Computed values

With EAM (force field), we obtain for the Ti-Ni compound TiNi₂ [Fd-3m] (under uniaxial strain of +0.8% in the [001] direction) (remark: without LO-TO splitting) an ω_max(Γ) of 403 cm^-1.
Calculations on L12 ZrPt₃ (ε_biax = +1.5% in the (001) plane, all other strains zero) with HSE06 (remark: without LO-TO splitting) yield an ω_max(Γ) of 158 cm^-1.
Calculations on TaTe4 [P4/mcc] (+0.8% uniaxial strain along [001]) with HISS+SOC yield a calculated band gap of 0.00 eV. Experiment gives unstrained TaTe4 (P4/mcc) a band gap of 0 eV (metallic, no gap).
With HSE06, we obtain for vanadia [P-1] (under an applied pressure of 3 GPa) a V/N of 12.4 A^3/atom. Experiment gives V2O5 (Pmmn) at ambient pressure a volume of 12.65 Å³/atom (diffraction).
Calculations on ordered ZnS₀.₅Te₀.₅ [P3m1] with PBE0-1/3 yield a lowest optical phonon frequency at Γ (imaginary shown as negative) of 37.73 cm^-1.
Calculations on Sr₂AsI [R-3m] (under uniaxial strain of +3% in the [1-100] direction) with HSE06 yield a V/N of 36.9 A^3/atom.
Calculations on ZrNbGeS₆ [P3m1] with HSE06 yield a D(E) averaged from about 0.2 eV below to about 0.2 eV above E_F of 0.203 states/eV per atom.
Calculations on K2NiF4-type C2S (uniaxial ε_[110] = +2.4%, ε_⊥ = 0) with r²SCAN yield a calculated minimum vertical band gap of 5.663 eV.